formula & space group & theory & remark & formation energy [eV per atom] & experimental value \\
\hline
Ba3 Ho2 P4 S16 & Pbcn & rVV10 & - & -1.2 & - \\
L12 YPt$_3$ & Pm$\bar{3}$m & BEEF-vdW & - & -1.0 & formation enthalpy = -347.6 kJ/mol (direct synthesis calorimetry) \\
chalcopyrite CuInS2 & I-42d & r2SCAN meta-GGA & - & -0.6 & formation enthalpy = -221.7 kJ/mol \\
Li2ZrF6 & P-31m & r2SCAN+D3 & - & -3.7 & - \\
AlB2-type ScB2 & P6/mmm & r2SCAN+rVV10 & - & -0.9 & formation enthalpy = -63.3 kcal/mol (298 K) \\
aragonite-type lead carbonate & - & PBE+D3 & D3 may have made this false & -1.4 & formation enthalpy = -699.2 kJ/mol (cerussite, 298.15 K) \\
niobium pentafluoride & C2/m & HSE06 hybrid DFT & it relaxed far from the starting structure & -3.2 & formation enthalpy = -1814.7 kJ/mol (298 K) \\
tetragonal zircon bismuth vanadate & I4$_1$/amd & optB86b-vdW & - & -2.1 & - \\
zinc chromite & Fd$\bar{3}$m & PET-OMATPES (a learned potential that was trained on r2SCAN), at its own relaxed structure and not DFT's & - & -2.3 & formation enthalpy = -1539 kJ/mol (third-law analysis of published high-temperature equilibria) \\
antifluorite rubidium sulfide & Fm$\bar{3}$m & revPBE+D3 & - & -1.1 & formation enthalpy = -83.2 kcal/mol (298 K) \\
Bi1 Mn2 O5 & Pbam & r2SCAN0 & - & -1.7 & - \\
Lu1 Pr1 Se3 & Cmcm & DFT (PBEsol) & - & -1.9 & - \\
Ti2AlC MAX phase & P63/mmc & HSEsol & - & -0.9 & - \\
MnBr2 & P-3m1 & RPBE & - & -0.9 & formation enthalpy = -379 kJ/mol, or -1.31 eV/atom (trigonal, 298 K) \\
osmium digermanide & C2/m & HSE06 hybrid DFT & - & -0.2 & - \\
Cd1 Cs1 Te3 Tm1 & Cmcm & HSE06+D3 & - & -1.2 & - \\
Yb2Ti2O7 & Fd-3m & vdW-DF-cx & - & -3.2 & - \\
Pd2 Sn1 Zr1 & Fm$\bar{3}$m & vdW-DF2 & - & -0.6 & - \\
S4 Sc2 Zn1 & Fd$\bar{3}$m & DFT (PBEsol) & - & -1.6 & - \\
marcasite-type osmium diphosphide & Pnnm & HSEsol & - & -0.7 & formation enthalpy = -33 kcal/mol (298 K) \\
columbite cobalt niobate & - & r2SCAN+D4 & - & -2.6 & - \\
CsCl-type cesium bromide & - & HSEsol & - & -1.9 & formation enthalpy = -94.3 kcal/mol, or -2.04 eV/atom (CsCl type, 298 K) \\
pyrite-type osmium ditelluride & - & BEEF-vdW & - & 0.0 & - \\
lacunar spinel AlV$_4$S$_8$ & F$\bar{4}$3m & revPBE & - & -0.9 & - \\
CsDyCdSe3 & Cmcm & B3LYP & - & -1.6 & - \\
manganese distannide & I4/mcm & rev-vdW-DF2 & - & 0.0 & formation enthalpy = -27.4 kJ/mol (tetragonal, 298 K) \\
beta-magnesium molybdate & C2/m & PBE+D3 & D3 may have made this false & -2.3 & formation enthalpy = -1400 kJ/mol (298 K, Kubaschewski's thermochemical tables) \\
Cs2ZnGe3Se8 & P212121 & BLYP & it relaxed far from the starting structure & -0.7 & - \\
Ba3InS4Cl & I4/mcm & vdW-DF2 & - & -2.0 & - \\
KAg2SbS4 & I-42m & BLYP & it relaxed far from the starting structure & -0.4 & - \\
Rh3 Th1 & Pm$\bar{3}$m & PET-MAD (a learned potential that was trained on r2SCAN), at its own relaxed structure and not DFT's & - & -0.8 & formation enthalpy = -321.7 kJ/mol (cubic, 298 K) \\
L12 LiAl$_3$ & - & optB86b-vdW & - & -0.1 & - \\